Within HSE06, MgK2GeS4 (#5) is found to have a shortest nearest-neighbor distance of 2.221 Å.

Within HSE06, a neutral Sn monovacancy (V_Sn) in SnPt6Nb (#123) (32-atom supercell, referenced to the pure elements) (remark: doubtful: it includes the strain energy of another functional's geometry) is found to have a defect formation energy of 1.18 eV.

CuFeCoSn2 (Pmma) was studied in r2SCAN, where its density of states N(E) averaged over approximately EF ± 0.4 eV equals 0.629 states/eV per atom, its spin polarization ratio near the Fermi energy equals -46.41 % and its largest local spin magnetic moment μ_spin equals 2.570 Bohr magnetons.

Within PBEsol, the (110) facet of PtRu3GeSi3 (#99) (6.3 Å thick) is found to have a density of states N(E) averaged over approximately EF ± 0.2 eV of 0.443 states/eV per atom.

Within PET-OMat-S (machine-learned potential), Ni8In3AuZn4 (Immm) (remark: doubtful: the cell and its end members may not have kept one structure) is found to have a mixing enthalpy with respect to I4/mmm Ni2AuZn and I4/mmm Ni2InZn of -4.302 meV per atom.

Within r2SCAN+SOC, a neutral Au monovacancy (V_Au) in AuPt5Mg2 (#55) (calculated in a cell of 32 atoms) is found to have a density of states N(E) averaged over approximately EF ± 0.4 eV of 0.707 states/eV per atom.

Within r2SCAN+D3(BJ), a neutral Se vacancy (site 2 of 5) in MgZn5SSe5 (Cm) (36-atom cell) is found to have a theoretical width of the largest electronic gap close to EF of 2.231 eV and a theoretical HOMO-LUMO gap of 2.231 eV.

Within BEEF-vdW, the (110) facet of PdIr4Sc5 (#123) (4.5 Å thick) is found to have an electron work function of 3.93 eV.

The (110) surface of Gd2Ge2O7 (C2/m) (5.5 Å film) was studied in HSEsol, where its electron affinity χ equals 2.60 eV.

Within PBEsol, a thin (111)-oriented layer of Al2Ti6C (~14 Å thick, indexed on the ordered crystal's axes, outermost Al replaced by In) is found to have a mean NN distance of 2.243 Å, a height difference Δz between the highest and lowest atoms of 12.49 Å and a distance from a substituent to the closest unsubstituted atom of the slab of 2.910 Å.

Mo substituting for Cr (site 1 of 2) in HfNb2Cr2N5 (R3m) (1 in 8) was studied in PBEsol, where its density of states N(E) averaged over approximately EF ± 0.4 eV equals 0.383 states/eV per atom, its spin polarization ratio near the Fermi energy equals -7.46 %, its total magnetization of the cell equals 14.4 Bohr magnetons and its largest local spin magnetic moment μ_spin equals 2.014 Bohr magnetons.

Ni2PtRu (#119) was studied in PBEsol, where its lowest optical phonon frequency at Γ (imaginary shown as negative) equals 170.1 1/cm.

A neutral Hf monovacancy (V_Hf) (site 5 of 6) in NbHf6C4N3 (#8) (calculated in a cell of 42 atoms) was studied in r2SCAN (remark: doubtful: the cells may differ in a second way, such as a distortion that only some of them made, so their differences needn't come from the stated change), where its density of states N(E) averaged over approximately EF ± 0.4 eV equals 0.188 states/eV per atom.

Within PBEsol, RuB (ruthenium monoboride) (#187) is found to have an atomic volume of 9.9 Å³/atom.

Si substituting for As (Si_As) in Al3P2As (#156) (1 in every 4 substituted) was studied in LDA (remark: doubtful: the moment doesn't fit the electron count, so bands are partly filled on this k-mesh), where its total magnetization of the cell equals 0.554 Bohr magnetons and its largest local spin magnetic moment μ_spin equals 0.086 Bohr magnetons.

Within MACE-MPA-0 (machine-learned potential), PdK2S2 (#71) is found to have an atomic volume of 24.8 Å³/atom.

Within r2SCAN, the (101) facet of WNb4Ge3 (#140) (11.4 Å thick) is found to have a theoretical bandgap energy of 0.00 eV.

Within MACE-MPA-0 (machine-learned potential), Nb5Te4 (#87) is found to have a GH of 36.45 GPa, a Young's modulus E in the Hill approximation of 97.02 GPa, an elastic tensor component C11 of 130.6 GPa, an elastic tensor component C12 of 109.4 GPa, an elastic tensor component C13 of 61.84 GPa and an elastic tensor component C33 of 139.2 GPa.

S substituting for Br (S_Br) in BiSr4Te2Br (#139) (1 in every 4 substituted) was studied in N12, where its theoretical width of the largest electronic gap close to EF equals 0.910 eV and its theoretical HOMO-LUMO gap equals 0.000 eV.

A thin (100)-oriented layer of Rh3Cr (ca. 8 Å thick, outermost chromium exchanged for platinum) was studied in LDA, where its theoretical bandgap energy equals 0.00 eV.

Within PBEsol+D3(BJ), the (11-20) facet of Al2PAs (#187) (5.5 Å thick) (remark: doubtful) is found to have an electron work function of 5.44 eV.

A neutral Ru monovacancy (V_Ru) in RhRuTe4 (#14) (24-atom supercell, referenced to the pure elements) was studied in r2SCAN, where its defect formation energy equals 0.88 eV.

A neutral O vacancy (next to 2 Mn and 2 Nb) in Nb6Mn3O11 (P-3m1) (40-atom cell) was studied in GW (G0W0@r2SCAN) (remark: not the ground state), where its theoretical width of the largest electronic gap close to EF equals 0.757 eV and its theoretical HOMO-LUMO gap equals 0.757 eV.

The (101) facet of Sn4AuIr (#123) (11.3 Å thick) was studied in HISS, where its density of states N(E) averaged over approximately EF ± 0.2 eV equals 0.317 states/eV per atom.

Mo substituting for W (Mo_W) in WBa2O5 (#62) (1 in every 4 substituted) was studied in M05-2X, where its theoretical width of the largest electronic gap close to EF equals 7.108 eV and its theoretical HOMO-LUMO gap equals 7.108 eV. Experiment gives undoped WBa2O5 (Pnma) a band gap of 3.9 eV (powder, UV-vis diffuse reflectance).

Within r2SCAN, the (10-10) facet of Pb2Ti6O (#164) (15.4 Å thick) is found to have an electron work function of 4.08 eV.

A two-dimensional crystal of SnTeS4 (#12) (1-layer slab) was studied in rVV10, where its cleavage energy Ecl equals 0.35 J m⁻².

Within r2SCAN+rVV10, B substituting for O (B_O) in cubic perovskite FeBaO3 (1 in every 24 substituted) is found to have a density of states N(E) averaged over approximately EF ± 0.4 eV of 0.105 states/eV per atom, a spin polarization ratio near the Fermi energy of -26.28 %, a total magnetization of the cell of 34.99 Bohr magnetons and a largest local spin magnetic moment μ_spin of 3.841 Bohr magnetons.

The (100) facet of Zn5Pd6Fe (#12) (13.0 Å thick) was studied in HSE06, where its net magnetic moment μ equals 0.32 μB per atom.

A neutral Sr vacancy in SrAu2Al2 (P4/nmm) (40-atom cell, from the pure elements) was studied in HSE06 (remark: doubtful: it includes the strain energy of another functional's geometry), where its defect formation energy equals 3.39 eV.

Sn2Pb2SeTe3 (#160) was studied in TASK, where its theoretical width of the largest electronic gap close to EF equals 1.105 eV and its theoretical HOMO-LUMO gap equals 1.105 eV.

Na substituting for Ca (Na_Ca) in Ni2CaP2O8 (#148) (1 in every 4 substituted) was studied in r2SCAN+rVV10, where its substitutional energy equals 4.90 eV.